First-principles data

Task: estimate the PBEsol result for cesium trichlorocuprate(II) (space group #194).
Answer: mean atomic volume 25.1 A^3/atom
Experimentally, CsCuCl3 (P6122) has a volume of 26.94 Å³/atom (diffraction).

Task: estimate the vdW-DF-cx result for cubic BTO.
Answer: mean atomic volume 12.7 A^3/atom
Measurements on it find a volume of 12.86 Å³/atom (diffraction).

Q: What does PET-OMat-S (machine-learned potential) give for rock-salt SiC (space group Fm-3m)?
A: The mean atomic volume is 8.4 A^3/atom.
Measurements on SiC (R3m) find a volume of 10.34 Å³/atom (diffraction).

Q: What does PET-OMat-S (machine-learned potential) give for wurtzite gallium(III) nitride (space group #186)?
A: The mean atomic volume is 11.8 A^3/atom.
Experiment gives it a volume of 11.52 Å³/atom (diffraction).

Q: What does PBE give for ordered HgTe0.5S0.5 (space group #123) (remark: doubtful)?
A: The mean atomic volume is 24.4 A^3/atom.

Task: estimate the PET-MAD-S 1.6 (machine-learned potential) result for MoTiGeSi3 (space group #5).
Answer: mean atomic volume 13.9 A^3/atom

Task: estimate the PBE+U result for Ba4Cr3SnO12 (space group C2/m).
Answer: mean atomic volume 13.0 A^3/atom

Task: estimate the PBE result for iron(II) selenide (space group #186) (remark: not the ground state).
Answer: mean atomic volume 22.0 A^3/atom
As measured, FeSe (P4/nmm) has a volume of 19.66 Å³/atom (295 K, diffraction).

Task: estimate the PBEsol result for β-quartz germania.
Answer: mean atomic volume 16.4 A^3/atom
In experiments on GeO2 (P42/mnm), the volume is 9.26 Å³/atom (diffraction).

Q: What does rSCAN give for LaFe3Si2 (space group P6/mmm) (+2.4% biaxial strain in the (0001) plane)?
A: The mean atomic volume is 15.8 A^3/atom.

Q: What does PET-OMAD-S (machine-learned potential) give for ZrCu (space group #8)?
A: The mean atomic volume is 16.9 A^3/atom.

Q: What does PBEsol give for Nb4AsP3 (space group Pmm2) (+1.5% uniaxial strain along [010])?
A: The mean atomic volume is 16.0 A^3/atom.

Task: estimate the SevenNet-l3i5+D3(BJ) (machine-learned potential) result for ordered Ba0.5Ca0.5Zr0.5Ti0.5O3 (space group #216).
Answer: mean atomic volume 13.4 A^3/atom

Task: estimate the LDA result for In2NAs (space group #156).
Answer: mean atomic volume 21.0 A^3/atom

Task: estimate the PBE result for NiTmGe2 (space group #71).
Answer: mean atomic volume 17.4 A^3/atom

Q: What does PBE give for MoLaKO4 (space group #107)?
A: The mean atomic volume is 14.3 A^3/atom.

Q: What does MACE-MPA-0+D3(BJ) (machine-learned potential) give for ScGaO3 (space group #148)?
A: The mean atomic volume is 10.8 A^3/atom.

Q: What does PBE give for ordered CdS0.5Se0.5 (space group #156) (+1.5% isotropic strain within the (11-20) plane)?
A: The mean atomic volume is 28.6 A^3/atom.

Task: estimate the PBEsol result for InCu2ScS4 (space group #82) (+1.5% isotropic strain within the (100) plane).
Answer: mean atomic volume 20.7 A^3/atom

Task: estimate the LDA result for ReWS2Se2 (space group #187).
Answer: mean atomic volume 18.3 A^3/atom

Q: What does PBE give for α-Ti (space group P63/mmc)?
A: The mean atomic volume is 17.3 A^3/atom.
Experiment gives it a volume of 17.66 Å³/atom (diffraction).

Q: What does LDA give for ordered In0.75Ga0.25Sb0.25As0.75 (space group #160)?
A: The mean atomic volume is 27.7 A^3/atom.

Q: What does PBEsol give for Ge3Sn (space group P-3m1)?
A: The mean atomic volume is 25.6 A^3/atom.

Task: estimate the PBE result for ordered PbZr0.5Hf0.5O3 (space group #123).
Answer: mean atomic volume 14.6 A^3/atom